Simulation summary

compound; space group; case; functional; remark; calculated electronic band gap [eV]; experiment
MoSSe; Cm; sheet, 1 layer; HSE06@PBE; -; 2.14; MoSSe (Janus 1H monolayer, P3m1): optical gap = 1.75 eV (monolayer, 77 K, photoluminescence)
As2GaIn3P2; Cm, no. 8; -; MS2; -; 0.60; -
GeW; P2_13, no. 198; (001)-oriented surface, t_film = 7.5 Å; r²SCAN; -; 0.00; -
Al2SeTe; R3m, no. 160; 2D slab, 1-layer-thick film; LDA; -; 1.44; -
Al6AsP2Sb3; Cm, no. 8; (010)-oriented surface, t_film = 18.6 Å; PBE; -; 0.41; -
FeSb2; -; (001) surface slab, ca. 8 Å thick; rVV10; -; 0.00; -
HfSiO4; C2; -; MS2; -; 4.83; HfSiO4 (amorphous): band gap = 6.0 eV
HfZrS4; C2/m; sheet, 1 layer; HSE06@PBE; -; 2.04; -
As3Ga4P; Cm, no. 8; (010)-oriented surface, t_film = 10.1 Å; HSE06@PBE; -; 1.48; As3Ga4P (alloy, F-43m): band gap = 1.72 eV (film, photoluminescence)
O3-CoNaO2; R-3m, no. 166; -; HSEsol; -; 3.89; -
Ga3AlAs2Bi2; Cm; (010) surface, 8.6 Å film; PBE; -; 0.76; -
O5RuW; Amm2, no. 38; -; LDA; -; 0.00; -
HfMoO5; Pmn2_1, no. 31; (100)-oriented surface, t_film = 9.6 Å; PBE0@PBE; -; 3.95; -
BiSb3Se2Te4; Cm; sheet, 2 layers; LDA; -; 0.41; -
SSbScTe2; Cm, no. 8; -; HSEsol; doubtful: the step to a band edge, which was taken from another method's bands, may not hold here; 0.43; -
CaO; -; (110)-oriented surface, t_film = 3.4 Å; r²SCAN; -; 2.81; bulk CaO (rocksalt, Fm-3m): band gap = 6.9 eV
stishovite (O2Si); P4_2/mnm, no. 136; -; PBE; -; 5.04; optical gap = 8.75 eV (single crystal, 290 K, optical absorption threshold)
C2CdO6Zn; R-3, no. 148; -; GLLB-SC; -; 5.82; -
Cl2CsRb; P4/mmm, no. 123; (110)-oriented surface, t_film = 6.7 Å; PBE+D3(BJ); -; 4.58; -
wurtzite CdTe; -; (10-10)-oriented surface, t_film = 16.2 Å; revPBE; -; 1.22; CdTe (P63mc): band gap = 1.47 eV (film, UV-Vis absorption)
Janus SSeSn; P3m1, no. 156; 2D slab, 4L; HSE06@PBE; -; 1.07; SSeSn (alloy, P-3m1): band gap = 1.59 eV (nanostructure, diffuse reflectance)
I2NbSSe; -; 2D slab; PBE0@PBE; -; 2.92; -
GaN; -; (001) surface slab, ca. 8 Å thick; HSE06@PBE; -; 1.37; -
HfO2; P42/nmc; (100) surface, 7.2 Å film; HSE06@PBE; -; 5.47; bulk HfO2 (monoclinic, P21/c): band gap = 5.7 eV